DFT results

Within PBEsol0, ordered ZnSe₀.₇₅S₀.₂₅ (#215) is found to have a calculated band gap Eg of 3.14 eV.
Within DFT-PBEsol, Pb₃Si₇ (#160) is found to have a mean density of states in a window of roughly ±0.2 eV centred on EF of 0.101 states/eV per atom.
Within DFT-PBE, V₂Ni (#225) (P = 6 GPa) (remark: without LO-TO splitting) is found to have a highest-frequency Γ mode without LO–TO splitting of 242 cm⁻¹.
Within DFT-PBEsol, ordered AlP₀.₅As₀.₅ (#160) (at the lattice parameters of Ga₂PAs) is found to have a frequency of the lowest Γ-point optical mode (negative values denote imaginary frequencies) of 82.90 cm⁻¹.
Within DFT-PBEsol, InBSb₂ (#160) is found to have a formation energy from the elements of 0.43 eV atom⁻¹.
Within r2SCAN+rVV10, NbMoSe₃S (#156) ((0001) plane strained biaxially by -1.5%) is found to have a calculated band gap Eg of 0.00 eV.
Within WC, VFe₃N (#221) (remark: doubtful) is found to have a mean density of states in a window of roughly ±0.2 eV centred on EF of 1.064 states/eV per atom, a degree of spin polarisation around EF of -3.18 % and a highest spin magnetic moment among all atomic sites of 1.416 Bohr magnetons.
BiSbSe₃ (#71) was studied in LAK (remark: doubtful: it includes the strain energy of another functional's geometry), where its formation energy from the elements equals 0.07 eV atom⁻¹.
Within DFT-PBEsol, an atomically thin sheet of ReNbS₂Te₂ (under an in-plane biaxial strain of +2.4%) (remark: doubtful) is found to have an E_vac − E_CBM of 3.90 eV.
Within PET-OMAD-S+D3(BJ) (machine-learned potential), CaMgCl₄ (#12) (-1% [010] uniaxial strain) is found to have a frequency of the lowest Γ-point optical mode (negative values denote imaginary frequencies) of 75.05 cm⁻¹.
ordered PtGe₀.₂₅Si₀.₇₅ (#6) was studied in SCAN, where its mean density of states in a window of roughly ±0.2 eV centred on EF equals 0.220 states/eV per atom.
Within PET-OMat-S+D3(BJ) (machine-learned potential), an atomically thin sheet of BiOI (uniaxial strain of +3% parallel to the shortest primitive vector, no Poisson relaxation) is found to have an energy difference ΔE with respect to the unstrained lattice of 5.928 meV atom⁻¹ and a 2D uniaxial stress σ (positive in tension) of 2.351 N/m.
Within DFT-r2SCAN, SnSi₂O₆ (#5) is found to have a lattice parameter a of 9.219 Å, a b of 4.839 Å, a c-axis length of 5.668 Å, a ρ_calc of 3.558 g/cc, a mean distance to the closest neighbouring atom of 1.653 Å and an interaxial angle β in the conventional cell of 90.56 degrees.
Within PET-MAD-S 1.6 (machine-learned potential), BaAg₂TiSe₄ (#23) is found to have a cell volume per atom of 27.2 Å³/atom.
Within DFT-PBE, β-Ge₃N₄ is found to have a ρ_calc of 5.146 g/cc, a mean distance to the closest neighbouring atom of 1.849 Å, a lattice parameter a of 8.106 Å, a c-axis length of 3.106 Å and an average of the 4 shortest interatomic distances from the Ge site of 1.852 Å. Experimentally, it has a = 8.038, c = 3.074 Å (powder). Experimentally, Ge3N4 (phase not stated) has a density of 5.25 g/cm³ (300 K).
Within DFT (LDA), Ca2BiTaO6 (I4/m) (remark: without LO-TO splitting) is found to have a highest-frequency Γ mode without LO–TO splitting of 823 cm⁻¹.
D022 VPd₃ (#139) was studied in DFT-PBEsol (remark: not the ground state), where its Drude ħω_p (c-axis component) equals 3.683 eV, its orientationally averaged ρλ figure of merit equals 11.15 10⁻¹⁶ Ω m², its resistivity–mean free path product in the basal plane equals 10.16 10⁻¹⁶ Ω m² and its ρ0 × λ (∥ c) equals 13.87 10⁻¹⁶ Ω m².
GdInGa₂O₆ (#8) was studied in MACE-MPA-0 (machine-learned potential), where its formation energy from the elements equals -2.24 eV atom⁻¹.
Within PET-OMat-S (machine-learned potential), La₂TiFeO₆ (#123) is found to have a frequency of the lowest Γ-point optical mode (negative values denote imaginary frequencies) of -74.37 cm⁻¹.
MgSn₃O₄ (#99) was studied in DFT (LDA), where its hole effective mass (harmonic mean over directions) equals 0.914 m_0.
Within HSE06@PBE, Li₅AuCl₆ (#12) is found to have a calculated minimum vertical band gap of 4.397 eV.
Within DFT-HSE06, MgNiTi2O6 (R3) (at 7.5 GPa) is found to have a total magnetic moment per atom of 0.20 μ_B/atom.
rutile HfO₂ (#136) (ε = -3% along [100], all other strain components zero) was studied in DFT-PBEsol (remark: without LO-TO splitting), where its highest-frequency Γ mode without LO–TO splitting equals 835 cm⁻¹. In experiments on unstrained HfO2 (monoclinic, P21/c), the highest zone-centre phonon is 774 cm⁻¹ (highest Raman-active mode, Raman spectroscopy).
LaTaO4 (P2/c) was studied in r2SCAN+rVV10, where its calculated minimum vertical band gap equals 4.692 eV.